Computed values

Calculations on Na3LiGe2O6 (C2/m) with the RPA on the volume (on PBEsol's orbitals) yield a V0 (RPA) of 9.86 Å³ per atom. With the RPA on the volume (on PBEsol's orbitals), we obtain for Li2BeGeO4 (I-4, no. 82) a V0 (RPA) of 9.35 Å³ per atom. With the RPA on the volume (on PBEsol's orbitals), we obtain for NaSCN (sodium rhodanide) (Pnma, no. 62) a V0 (RPA) of 18.66 Å³ per atom. Experiment gives it a volume of 19.36 Å³/atom (diffraction). Calculations on RbLiF2 (C2/c, no. 15) with the RPA on the volume (on PBEsol's orbitals) yield a V0 (RPA) of 15.62 Å³ per atom. In the lab, it shows a volume of 15.92 Å³/atom (diffraction). With the RPA on the volume (on PBEsol's orbitals), we obtain for Li3BiO4 (C2/m) a V0 (RPA) of 10.25 Å³ per atom. Calculations on Fr2IBr5 (C2/m, no. 12) with the RPA on the volume (on PBEsol's orbitals) yield a V0 (RPA) of 38.65 Å³ per atom. Calculations on Rb2GeS3 (C2/m, no. 12) with the RPA on the volume (on PBEsol's orbitals) yield a V0 (RPA) of 30.07 Å³ per atom. As measured, it has a volume of 30.40 Å³/atom (296 K, diffraction). Calculations on Ba3AsI3 (Pmmm, no. 47) with the RPA on the volume (on PBEsol's orbitals) yield a V0 (RPA) of 45.48 Å³ per atom. With the RPA on the volume (on PBEsol's orbitals), we obtain for MgSn2F6 (P2_1/c, no. 14) a V0 (RPA) of 17.20 Å³ per atom.